- TeYb [Fm-3m]: r2SCAN+D3 (remark: the same as without the splitting, since it is a metal in r²SCAN+D3) highest zone-centre mode frequency (LO/TO splitting included) 123 cm⁻¹; vs experiment: zone-centre LO phonon 145 cm⁻¹ (IR)
- witherite (BaCO3) [Pnma]: DFT-PBEsol unit-cell parameter a 6.370 Å, b-axis length 5.287 Å; vs experiment: a = 6.434, b = 5.315, c = 8.904 Å (diffraction, on the paper's own axes)
- As2Pt [Pa-3]: optB88-vdW longitudinal sound speed 4.88 km/s, shear-wave speed 2.84 km/s, Debye temp. 351 K; vs experiment: Debye temperature 325 K (approximate)
- Cu3Au-type HfRh3: BEEF-vdW unit-cell parameter a 3.960 Å; vs experiment: a = 3.916 Å (Cu3Au type)